Simulation summary

We ran PBEsol+DMFT on a (10-10)-oriented film of AsPdRh (ca. 11 Å thick, in the ordered crystal's own setting, outermost Pd sites occupied by Pt) and found that its theoretical band gap is 0.00 eV.
When Ti5Si2Bi [Fmmm] is calculated with PBEsol, the density of states within about 0.4 eV of the Fermi level is 1.017 states/eV per atom.
When the (10-10) surface of TiV2 [P63/mmc] (4.3 Å film) is calculated with PBEsol, the density of states within about 0.2 eV of the Fermi level is 1.539 states/eV per atom.
We ran PBEsol on a (100)-oriented surface of NbW4 [C2/m, #12] (film thickness 6.5 Å) and found that its density of states within about 0.2 eV of the Fermi level is 1.081 states/eV per atom.
When the (110) surface of Tl2Se5 [C2/m] (12.3 Å film) is calculated with BEEF-vdW, the ionization potential is 4.40 eV.
When the neutral Nb vacancy (V(Nb)) in N4NbTi4 [I4/m, #87] (36-atom supercell, referenced to the pure elements) is calculated with PBEsol, the formation energy is 2.18 eV.
When a (110)-oriented surface of Bi3Br2NaO4 [Amm2, #38] (film thickness 7.8 Å) is calculated with HSE06, the ionization potential is 6.01 eV.
When the (100) surface of Ge3Si2C [I-4m2] (5.5 Å film, hydrogen-capped) is calculated with PBEsol, the surface energy relative to the bulk and H2 molecules is -0.153 J/m².
We ran HSEsol on a (110)-oriented surface of RuTa3W2 [P4/mmm, #123] (film thickness 4.5 Å) and found that its theoretical band gap is 0.00 eV.
When substitutional Ge on the Ga site (Ge(Ga)) (site 1 of 2) in GaMg3 [R-3m, #166] (1 out of 8) is calculated with PBEsol, the substitution energy is -0.04 eV.
When Te substituting for S (next to 3 Nb) in a sheet of NiNb2S4Se2 (1 in 12) is calculated with r²SCAN+SOC (remark: doubtful: it includes the strain energy of another functional's geometry), the substitution energy is 0.99 eV.
When substitutional Bi on the Pb site (Bi(Pb)) in Cl6CrCs2Pb [I4/m, #87] (1 out of 4) is calculated with MACE-MPA-0 (machine-learned potential), the substitution energy is 1.37 eV.
When a neutral Sn interstitial (Sn(i)) in CuIn2Sn2 [C2/c, #15] (30-atom supercell, referenced to the pure elements) is calculated with PBEsol (remark: doubtful), the formation energy is 0.92 eV.
We ran MS0 on the (100) surface of Ag2AsSe3 [Imm2] (9.1 Å film) and found that its ionization potential is 5.41 eV.
We ran vdW-DF2 on USb2 [P4/nmm] and found that its density of states within about 0.4 eV of the Fermi level is 1.679 states/eV per atom and its largest spin moment on one atom is 1.907 μB. Experiment gives USb2 (P4/nmm) an ordered moment of 1.9 μB (for U, at a low temperature, by neutron diffraction, on a single crystal).
We ran PBEsol on a (100)-oriented surface of Au2Cu2Sn [P4/mbm, #127] (film thickness 13.8 Å) and found that its density of states within about 0.2 eV of the Fermi level is 0.319 states/eV per atom.
We ran r2SCAN on a neutral Pb-on-Zn antisite in Pb3Zn2S5 [C2/m] (30-atom cell) and found that its mean outward shift of the defect site's first shell of neighbours is 0.298 Å and its largest shift of a host atom is 0.461 Å.
We ran HSEsol on hexagonal molybdenum phosphide and found that its density of states within about 0.4 eV of the Fermi level is 0.294 states/eV per atom.
We ran PBEsol on CuIr8 [I4/mmm, #139] and found that its theoretical band gap is 0.00 eV.
When substitutional Ta on the Nb site (Ta(Nb)) in MoNbW6 [P4/mmm, #123] (1 out of 4) is calculated with HISS, the density of states within about 0.4 eV of the Fermi level is 0.268 states/eV per atom.
We ran SevenNet-l3i5 (machine-learned potential) on a (110)-oriented surface of zinc oxide (ZnO) [I4cm, #108] (film thickness 4.5 Å) and found that its surface energy is 0.92 J/m2.
When a (100)-oriented surface of Ni2Sb2Sr [P4/nmm, #129] (film thickness 4.5 Å) is calculated with r2SCAN, the work function is 3.80 eV.
We ran TM on a (101)-oriented surface of GeIr3 [I4/mcm, #140] (film thickness 8.8 Å) (remark: doubtful: it includes the strain energy of another functional's geometry) and found that its surface energy is 2.50 J/m2.
When MnRh2Ti3 [P4/mmm, #123] is calculated with r²SCAN+SOC, the density of states within about 0.4 eV of the Fermi level is 0.700 states/eV per atom.